{"compound": "Ag3Cd", "space_group": "Pm-3m", "system": "cell parameters taken from Ag3In", "method": "optPBE-vdW", "remark": "doubtful", "average electron speed at the Fermi level [10⁵ m/s]": 12.26}
{"compound": "WNiCoCu", "space_group": "F-43m", "method": "PBEsol", "average electron speed at the Fermi level [10⁵ m/s]": 2.127, "spin polarization around the Fermi energy [%]": -10.80}
{"compound": "RuIr3", "space_group": "Pm-3m", "method": "r2SCAN", "remark": "doubtful", "average electron speed at the Fermi level [10⁵ m/s]": 6.786}
{"compound": "PbSiC2", "space_group": "Pmm2", "method": "LDA", "remark": "doubtful", "average electron speed at the Fermi level [10⁵ m/s]": 6.685}
{"compound": "Cu3Au-type Ni3Sn", "system": "(001) in-plane biaxial strain of +0.5%", "method": "optB88-vdW", "average electron speed at the Fermi level [10⁵ m/s]": 1.400}
{"compound": "WCo2Ni", "space_group": "P4/mmm", "system": "+2.4% strain applied along the [001] axis", "method": "WC", "average electron speed at the Fermi level [10⁵ m/s]": 2.373}
{"compound": "NiPt3", "space_group": "Pm-3m", "system": "cell parameters taken from NiCd3", "method": "PBEsol", "remark": "doubtful", "average electron speed at the Fermi level [10⁵ m/s]": 2.396}
{"compound": "full-Heusler Co2FeSi", "system": "under +1.8% shear between [001] and [110]", "lab value": "unstrained Co2FeSi (L2_1 full Heusler, Fm-3m): ordered moment 2.6 μB (for Fe, 300 K, XMCD at L2)", "method": "optPBE-vdW", "average electron speed at the Fermi level [10⁵ m/s]": 2.080, "spin polarization around the Fermi energy [%]": -69.19, "maximum local spin moment [μB]": 2.728, "energy relative to the unstrained structure [meV atom⁻¹]": 1.396, "shear component of the stress tensor [GPa]": 2.187}
{"compound": "CV2", "space_group": "P-3m1", "system": "(11-20) in-plane biaxial strain of +2%", "method": "SCAN", "average electron speed at the Fermi level [10⁵ m/s]": 2.347}
{"compound": "Ti3Sn", "space_group": "Pm-3m", "system": "(001) in-plane biaxial strain of +1.6%", "method": "r2SCAN", "average electron speed at the Fermi level [10⁵ m/s]": 1.856, "energy relative to the unstrained structure [meV atom⁻¹]": 2.703, "mean in-plane stress σ_∥ (positive = tensile) [GPa]": 1.271}
{"compound": "RuIr", "space_group": "P-3m1", "system": "(0001) in-plane biaxial strain of -3%", "method": "WC", "average electron speed at the Fermi level [10⁵ m/s]": 5.335}
{"compound": "CeLi2In", "space_group": "P4/mmm", "system": "under +4.5% shear between [001] and [100]", "method": "r2SCAN", "average electron speed at the Fermi level [10⁵ m/s]": 2.457, "energy relative to the unstrained structure [meV atom⁻¹]": 4.558, "shear component of the stress tensor [GPa]": 1.494}
{"compound": "Au2CuZn", "space_group": "P4/mmm", "method": "r2SCAN+D3(BJ)", "remark": "doubtful", "average electron speed at the Fermi level [10⁵ m/s]": 12.17}
{"compound": "HfWCSi", "space_group": "R3m", "system": "at 10 GPa", "method": "r2SCAN", "average electron speed at the Fermi level [10⁵ m/s]": 3.694}
{"compound": "RuPd3", "space_group": "Pm-3m", "system": "cell parameters taken from FePd3", "method": "LDA", "remark": "doubtful", "average electron speed at the Fermi level [10⁵ m/s]": 3.271}
{"compound": "WCu3", "space_group": "Fm-3m", "system": "(001) in-plane biaxial strain of -2.4%", "method": "r2SCAN", "average electron speed at the Fermi level [10⁵ m/s]": 3.669, "energy relative to the unstrained structure [meV atom⁻¹]": 0.507, "mean in-plane stress σ_∥ (positive = tensile) [GPa]": -0.082}
{"compound": "BaSrIrMg", "space_group": "R3m", "system": "-2.4% biaxial strain in the (0001) plane", "method": "r2SCAN", "remark": "doubtful", "average electron speed at the Fermi level [10⁵ m/s]": 3.269}
{"compound": "Au3Pd", "space_group": "I4/mmm", "system": "cell parameters taken from Au3Cu", "method": "HSE06", "remark": "doubtful", "average electron speed at the Fermi level [10⁵ m/s]": 12.10}
{"compound": "InSb", "space_group": "P63/mmc", "system": "at 1 GPa", "method": "HSE06", "remark": "doubtful", "average electron speed at the Fermi level [10⁵ m/s]": 10.36}
{"compound": "TiMo", "space_group": "Fd-3m", "method": "r2SCAN", "remark": "doubtful", "average electron speed at the Fermi level [10⁵ m/s]": 3.950}
{"compound": "Ni2CuGa", "space_group": "P4/mmm", "method": "HSE06", "remark": "doubtful", "average electron speed at the Fermi level [10⁵ m/s]": 6.989}
{"compound": "YSb", "space_group": "Pm-3m", "system": "cell parameters taken from LaSb", "method": "PBEsol", "remark": "doubtful", "average electron speed at the Fermi level [10⁵ m/s]": 3.371}
{"compound": "Ni3Ga", "space_group": "I4/mmm", "system": "-0.75% strain applied along the [110] axis", "method": "r2SCAN", "average electron speed at the Fermi level [10⁵ m/s]": 1.830, "energy relative to the unstrained structure [meV atom⁻¹]": 0.385, "stress along the uniaxial loading direction (positive for tension) [GPa]": -1.147}
{"compound": "CuGaSeTe", "space_group": "R3m", "method": "MN12-L", "remark": "doubtful", "average electron speed at the Fermi level [10⁵ m/s]": 3.779}
{"compound": "Sr2CoGe", "space_group": "R3m", "system": "-2% strain applied along the [0001] axis", "method": "HSE06", "remark": "doubtful", "average electron speed at the Fermi level [10⁵ m/s]": 3.765}
{"compound": "ZrAu2Al", "space_group": "Fm-3m", "method": "r2SCAN", "remark": "doubtful", "average electron speed at the Fermi level [10⁵ m/s]": 7.205}
{"compound": "AuSnSb", "space_group": "F-43m", "method": "r2SCAN", "average electron speed at the Fermi level [10⁵ m/s]": 6.594}
{"compound": "MoP2", "space_group": "P6/mmm", "method": "MS2", "remark": "doubtful", "average electron speed at the Fermi level [10⁵ m/s]": 5.653}
{"compound": "L12 FePd3", "space_group": "Pm-3m", "method": "r2SCAN", "remark": "doubtful", "average electron speed at the Fermi level [10⁵ m/s]": 3.746}
{"compound": "L12 Fe3Al", "space_group": "Pm-3m", "method": "LDA", "remark": "doubtful", "average electron speed at the Fermi level [10⁵ m/s]": 2.588}
{"compound": "L12 TiRh3", "system": "(110) in-plane biaxial strain of +1.2%", "method": "LDA", "average electron speed at the Fermi level [10⁵ m/s]": 3.851}
{"compound": "Hf2GaC", "space_group": "R3m", "system": "at 8 GPa", "method": "WC", "average electron speed at the Fermi level [10⁵ m/s]": 5.744}